First-principles data

According to PBEsol, Cd substituting for Cu in Cu2O (space group Pn-3m) (1 in 16) has an a-axis lattice constant of 4.294 Å, an average bond length at the dopant site (2 nearest neighbors) of 2.249 Å and a ΔV/V (per-atom volumes) of 3.216 %. According to rev-vdW-DF2, Sb2SeTe2 (space group Cm) has an a-axis lattice constant of 20.03 Å, a b-axis length of 4.231 Å, a lattice parameter c of 7.323 Å, a theoretical density of 6.233 g/cc, a mean nearest-neighbour (NN) spacing of 2.965 Å and a β (conventional cell) of 97.29 °. According to r²SCAN, In substituting for Ag (In_Ag) in CaAgGe (space group P-62m) (x_In = 16.7%) has an a-axis lattice constant of 7.145 Å, a lattice parameter c of 4.451 Å, an average bond length at the dopant site (12 nearest neighbors) of 3.156 Å and a ΔV/V (per-atom volumes) of 1.639 %. At the PBEsol level, RuNiSi4 (space group P4/mmm) shows an a-axis lattice constant of 3.844 Å, a lattice parameter c of 5.636 Å, a theoretical density of 5.425 g/cc, a mean nearest-neighbour (NN) spacing of 2.354 Å and a minimum interatomic distance of 2.339 Å. According to r²SCAN, Cd substituting for Al in a sheet of AlS (1 in 18) has an a-axis lattice constant of 3.608 Å, a vertical height h between the lowest and highest atoms of 4.689 Å, an average bond length at the dopant site (4 nearest neighbors) of 2.578 Å and a relative variation of the area per atom of 1.694 %. According to PBE, C substituting for Ge (C_Ge) in ordered Si0.5Ge0.25Sn0.25 (space group R3m) (1/7 substitution) has an a-axis lattice constant of 4.053 Å, a lattice parameter c of 19.98 Å, an average bond length at the dopant site (4 nearest neighbors) of 2.160 Å and a ΔV/V (per-atom volumes) of -4.469 %. At the PBEsol level, Co substituting for Cu (Co_Cu) in chalcopyrite copper indium sulfide (1/8 substitution) shows an a-axis lattice constant of 5.497 Å, a lattice parameter c of 10.98 Å, an average bond length at the dopant site (4 nearest neighbors) of 2.208 Å and a ΔV/V (per-atom volumes) of -0.137 %. According to PBEsol, ordered Sr0.5Ca0.5ZrAl4 (space group R3m) has an a-axis lattice constant of 5.439 Å and a lattice parameter c of 27.16 Å. According to r²SCAN, Al substituting for Zn (Al_Zn) in kesterite-type Cu2ZnGeTe4 (1/5 substitution) has an a-axis lattice constant of 6.039 Å, a lattice parameter c of 12.02 Å, an average bond length at the dopant site (4 nearest neighbors) of 2.647 Å and a ΔV/V (per-atom volumes) of 0.739 %. According to r2SCAN+D3(BJ), N substituting for Se (site 4 of 4) in Hf2ZrS2Se4 (space group Cm) (1 in 12) has an a-axis lattice constant of 13.66 Å, a b-axis length of 3.693 Å, a lattice parameter c of 8.793 Å, an average bond length at the dopant site (3 nearest neighbors) of 2.046 Å and a ΔV/V (per-atom volumes) of -2.304 %. According to LDA, niobium dioxide (space group Fddd) has an a-axis lattice constant of 5.630 Å, a b-axis length of 5.633 Å, a lattice parameter c of 8.636 Å, a theoretical density of 6.059 g/cc, a mean nearest-neighbour (NN) spacing of 1.991 Å and an average bond length from Nb to its 6 closest atoms of 2.035 Å. In the lab, NbO2 (I41/a) shows a density of 5.9 g/cm³ (single crystal, 293 K). According to PBEsol, nickel hydride (space group Fm-3m) has an a-axis lattice constant of 3.674 Å, a theoretical density of 7.994 g/cc, a mean nearest-neighbour (NN) spacing of 1.837 Å and an average bond length from Ni to its 6 closest atoms of 1.837 Å. As measured, NiH (Fm-3m) has a = 3.732 Å (powder, 100 K, X-ray diffraction). According to PBE+D3(BJ), Se substituting for Br (Se_Br) (8-fold site) in LuScO2Br2 (space group P4mm) (1/8 substitution) has an a-axis lattice constant of 3.679 Å, a lattice parameter c of 8.152 Å, an average bond length at the dopant site (8 nearest neighbors) of 3.035 Å and a ΔV/V (per-atom volumes) of -0.941 %. According to PBEsol, InGaO3 (space group R-3) has an a-axis lattice constant of 5.242 Å, a lattice parameter c of 14.12 Å, a theoretical density of 6.897 g/cc, a mean nearest-neighbour (NN) spacing of 1.988 Å and a minimum interatomic distance of 1.958 Å. At the PBEsol level, Fe substituting for Co (Fe_Co) in cobalt(II) telluride (space group P63/mmc) (x_Fe = 12.5%) (remark: doubtful) shows an a-axis lattice constant of 3.843 Å, a lattice parameter c of 5.216 Å, an average bond length at the dopant site (8 nearest neighbors) of 2.581 Å and a ΔV/V (per-atom volumes) of -0.186 %. According to r²SCAN, Sr-åkermanite (Sr2MgSi2O7) (space group P-421m) has an a-axis lattice constant of 8.016 Å, a lattice parameter c of 5.169 Å, a theoretical density of 3.676 g/cc, a mean nearest-neighbour (NN) spacing of 1.806 Å and an average bond length from Mg to its 4 closest atoms of 1.938 Å. Experiment gives it a = 8.011, c = 5.164 Å (295 K, powder XRD). At the PBEsol level, Sn substituting for As (Sn_As) (next to 4 Ga) in Ga5AlP3As3 (space group P1) (1/9 substitution) shows an a-axis lattice constant of 3.925 Å, a b-axis length of 7.913 Å, a lattice parameter c of 8.845 Å, an average bond length at the dopant site (4 nearest neighbors) of 2.554 Å and a ΔV/V (per-atom volumes) of 1.370 %. According to PBEsol, molybdenum trifluoride (space group R-3c) has an a-axis lattice constant of 5.341 Å and a lattice parameter c of 14.26 Å. When MoF3 (R-3c) is measured, a = 5.212, c = 14.407 Å. At the PBEsol level, Ge substituting for Si (Ge_Si) (12-fold site) in C49-titanium disilicide (x_Ge = 25%) shows an a-axis lattice constant of 3.541 Å, a b-axis length of 13.60 Å, a lattice parameter c of 3.578 Å, an average bond length at the dopant site (12 nearest neighbors) of 2.800 Å and a ΔV/V (per-atom volumes) of 3.119 %. According to PBE, WTiO4 (space group Cmmm) has an a-axis lattice constant of 6.685 Å, a b-axis length of 6.926 Å, a lattice parameter c of 2.875 Å, a theoretical density of 7.378 g/cc, a mean nearest-neighbour (NN) spacing of 1.992 Å and a minimum interatomic distance of 1.973 Å. At the PBE level, H substituting for O (H_O) (next to 3 In and 1 Zn) in IGZO (space group R3m) (1/16 substitution) shows an a-axis lattice constant of 3.380 Å, a lattice parameter c of 26.10 Å, an average bond length at the dopant site (4 nearest neighbors) of 2.246 Å and a ΔV/V (per-atom volumes) of 1.374 %. At the LDA level, orthorhombic NiGe (space group Pnma) shows an a-axis lattice constant of 5.236 Å, a b-axis length of 3.428 Å, a lattice parameter c of 5.674 Å, a theoretical density of 8.566 g/cc, a mean nearest-neighbour (NN) spacing of 2.298 Å and a minimum interatomic distance of 2.298 Å. In the lab, it shows a = 5.4, b = 3.45, c = 5.85 Å (powder, X-ray diffraction, on the paper's own axes). According to PBEsol, Al8As7Bi (space group Pmm2) has an a-axis lattice constant of 4.078 Å, a b-axis length of 8.163 Å and a lattice parameter c of 11.50 Å. At the PBEsol level, CdO (space group Fm-3m) shows an a-axis lattice constant of 4.687 Å. Measurements on it find a = 4.698 Å (cubic).